LDA (VWN) gives Mo2GeSi3 in P4mm a density of states within about 0.2 eV of the Fermi level of 0.106 states/eV per atom.
optB86b-vdW gives VNi2Al3 in P4/mmm (remark: doubtful: it includes the strain energy of another functional's geometry) a formation energy of -0.51 eV/atom.
DFT (PBEsol) gives the (110) surface of MnCo3Ga4 in P4/mmm (9.9 Å film) a surface energy of 1.79 J/m2.
optB88-vdW predicts that Ag_Au in LaYAuZn in F-43m (1-in-8 replacement) (remark: doubtful: it includes the strain energy of another functional's geometry) has a substitution energy of 0.97 eV.
DFT (PBEsol) predicts that CaPb2SnTe2S2 in P2/m (remark: doubtful: the cell's symmetry or starting geometry may have kept it from a lower structure) has a theoretical band gap of 0.00 eV.
r2SCAN meta-GGA gives the (10-10) SrPd2Al surface in P63/mmc (3.8 Å slab) a density of states within about 0.2 eV of the Fermi level of 0.578 states/eV per atom.
SevenNet-0 (machine-learned potential) gives Zn_Cu in MgScCu2 in P4/mmm (1-in-16 replacement) a substitution energy of -0.17 eV.
HSE06 hybrid DFT gives Ta_V (site 1 of 2) in SrNb2V2O11 in Cm (1-in-4 replacement) a theoretical widest gap near the Fermi level of 3.850 eV and a theoretical gap between filled and empty levels of 3.850 eV. In experiments on undoped SrNb2V2O11 (Cm), the band gap is 2.01 eV (powder, UV-vis diffuse reflectance).